Simulation summary

At the vdW-DF2 level, CuBaSeF (P4/nmm) shows a formation enthalpy of -2.2 eV/atom. At the revPBE+D3 level, orthorhombic palladium disulfide shows a volume of 17 Å³/atom. When it is measured, the volume is 18.99 Å³/atom (diffraction). According to r²SCAN+rVV10, Tl2TeBr6 (P4/mnc) has an energy of cohesion of 2.47 eV/atom. At the r²SCAN+D3 level, rock-salt CrN (Fm-3m) (remark: without LO-TO splitting) shows a maximum zone-center phonon frequency (no LO-TO splitting) of 394 cm-1. When CrN (Fm-3m) is measured, the highest zone-centre phonon is 403 cm⁻¹ (film, 300 K, far-infrared ellipsometry). At the PBE level, dolomite calcium magnesium carbonate shows a formation enthalpy of -2.2 eV/atom. When it is measured, the formation enthalpy is -2326.3 kJ/mol (dolomite, 298 K). According to PBE0, CdTl4I6 (P4/mnc) (on the r2SCAN+rVV10 structure) has a calculated band-gap energy of 3.2 eV. Experimentally, it has a band gap of 2.8 eV. According to BLYP, rhombohedral SbI3 (R-3) (remark: it relaxed far from the starting structure) has a formation enthalpy of -0.4 eV/atom. In experiments on SbI3 (R-3), the formation enthalpy is -100.4 kJ/mol, or -0.2601 eV/atom (298 K). According to optB86b-vdW, galenobismutite (Bi2PbS4) has a lattice parameter along the a axis of 11.728 Å, a unit-cell parameter b of 4.087 Å and a cell length c of 14.583 Å. When it is measured, a = 11.79, b = 4.1, c = 14.59 Å (diffraction, on the paper's own axes). At the r²SCAN level, WOCl4 (tungsten oxytetrachloride) (I4) shows a lattice parameter along the a axis of 8.777 Å and a cell length c of 3.931 Å. Measurements on it find a = 8.463, c = 3.989 Å (tetragonal, X-ray powder diffraction). According to PBE+D3, Al3Na5F14 (P4/mnc) has a formation enthalpy of -3.3 eV/atom. Measurements on Al3Na5F14 (P4/mnc) find a formation enthalpy of -7580 kJ/mol (298 K, thermochemical tables). According to RPBE, hexagonal tungsten carbide (P-6m2) has a volume of 11 Å³/atom. In experiments on it, the volume is 10.38 Å³/atom (300 K, diffraction). At the MS2 level, marcasite-type RuAs2 (Pnnm) shows a formation enthalpy of -0.5 eV/atom. According to revPBE, hcp Zn (P63/mmc) has a volume of 16 Å³/atom. Experimentally, it has a volume of 15.21 Å³/atom (diffraction). According to optB88-vdW, Mg2Si (Fm-3m) (remark: without LO-TO splitting) has a maximum zone-center phonon frequency (no LO-TO splitting) of 270 cm-1. When it is measured, the highest zone-centre phonon is 266.9 cm⁻¹ (300 K, infrared-active TO mode). At the PBE+D3 level, orthorhombic zinc silicon nitride shows a calculated band-gap energy of 3.4 eV. At the PBE level, α-beryllium oxide (remark: the highest polar mode's) shows a νTO(Γ) of 705 cm-1. In experiments on BeO (P63mc), the zone-centre TO phonon is 723 cm⁻¹ (wurtzite (bromellite), E1). According to B3LYP, spinel Sc2CdS4 has a calculated smallest direct band-gap energy Eg,dir of 2.34 eV. Measurements on Sc2CdS4 (Fd-3m) find an optical gap of 2.3 eV (spinel, optical absorption). According to HSEsol, InTiNi2 (Fm-3m) has a μ_spin(Ni) of 0.00 Bohr magnetons and a μ_spin(Ti) of 0.00 Bohr magnetons. At the HSE06+D3 level, C40 niobium disilicide (P6_222) shows a volume of 14 Å³/atom. When it is measured, the volume is 14.60 Å³/atom (diffraction). At the LDA level, PdSc (Pm-3m) shows a lattice parameter along the a axis of 3.229 Å. When it is measured, a = 3.283 Å (diffraction). According to optB86b-vdW, Ho2Ba3P4S16 (Pbcn) has a formation enthalpy of -1.3 eV/atom. According to AM05, cubic cobalt(II) oxide (Fm-3m) has a μ_spin(Co) of 2.25 Bohr magnetons. In experiments on CoO (Fm-3m), the ordered moment is 3.8 μB (rock salt, for Co). At the revPBE level, cubic hafnium(IV) nitride (I-43d) shows an elastic modulus C33 of 344 GPa, an elastic modulus C44 of 91.4 GPa and an elastic modulus C66 of 91.4 GPa. At the r²SCAN+D4 level, Ge (germanium) shows a volume of 23 Å³/atom. In experiments on it, the volume is 22.63 Å³/atom (298 K, diffraction).